First-principles data

tetragonal CaHg2Sb2 [I4/mmm], P = 2 GPa / GGA-PBE / theoretical bandgap energy 0.0 eV
monoclinic Ga2NbSbO8 [Cm], at the lattice parameters of Al2NbSbO8 / r²SCAN+D3(BJ) / theoretical bandgap energy 3.8 eV
hexagonal W2SSe3 [P-6m2], P-6m2-ordered, unlike-pair fraction 20% / LDA / theoretical bandgap energy 0.5 eV
orthorhombic TiCr2Ga6 [C222] / GGA-PBE / theoretical bandgap energy 0.0 eV
rhombohedral YBiTe3 [R3m] / HSE06@PBE / theoretical bandgap energy 1.2 eV
trigonal Mo2SSe3 [P3m1], biaxially strained by +1.5% in the (0001) plane / HSE06@PBE / theoretical bandgap energy 1.1 eV
lonsdaleite (C) [P63/mmc] / non-SCC DFTB (tight binding) / theoretical bandgap energy 7.5 eV; vs measured: C (diamond, Fd-3m): band gap 5.4 eV (0 K)
rhombohedral PbB2GeO6 [R-3], ε_biax = +3% in the (0001) plane, all other strains zero / HSE06@PBE / theoretical bandgap energy 4.9 eV
Mg5S2Se3 [I-4m2] / HSE / theoretical bandgap energy 3.7 eV
trigonal ZrSi3C4 [P3m1] / GGA-PBEsol / theoretical bandgap energy 0.5 eV
monoclinic Ge3Si5 [Cm], uniaxial strain ∥ [100]: +1% / GGA-PBEsol / theoretical bandgap energy 0.4 eV
NbVW2Ge4Si4 [Pmmm], +6.75% shear strain between [010] and [100] / GGA-PBEsol / theoretical bandgap energy 0.0 eV
orthorhombic AgCuNiSn [Pmn21] / LDA / theoretical bandgap energy 0.0 eV
trigonal Ta3Nb2VN6 [P3], biaxially strained by +1.2% in the (0001) plane / GGA-PBE / theoretical bandgap energy 0.0 eV
rhombohedral MnCoNi2 [R3m] / GGA-PBEsol / theoretical bandgap energy 0.0 eV
monoclinic GeSi3O8 [C2/m], ε_biax = +1% in the (100) plane, all other strains zero / LDA / theoretical bandgap energy 3.2 eV
VO2(B) [C2/m], +4.5% shear strain between [010] and [100] / GGA-PBE / theoretical bandgap energy 0.0 eV; vs measured: VO2 (C2/m): band gap 0.6 eV (give or take 0.1, in a phase that strain holds, at an unstated temperature, by infrared spectroscopy and ellipsometry, on a twinned crystal)
monoclinic GeSi2C2Sn [Cm], biaxially strained by +0.75% in the (100) plane / GGA-PBEsol / theoretical bandgap energy 0.0 eV
rhombohedral Li2TaNbO6 [R3] / GGA-PBEsol / theoretical bandgap energy 3.5 eV
CoZnO2 [P3m1], no spin / GGA-PBEsol / theoretical bandgap energy 0.0 eV
B-Nb2O5 [C2/c], uniaxial strain ∥ [100]: -1.5% / BLYP / theoretical bandgap energy 2.7 eV; vs measured: Nb2O5 (phase not stated): band gap 3.4 eV (n-type)
trigonal ZrTaWN3 [P3m1] / GGA-PBEsol / theoretical bandgap energy 0.0 eV
Cu2InAlO4 [P-3m1], -1.5% biaxial strain in the (10-10) plane / GGA-PBEsol / theoretical bandgap energy 0.8 eV
tetragonal ScLiZr2O6 [I-42m] / optB88-vdW / theoretical bandgap energy 3.0 eV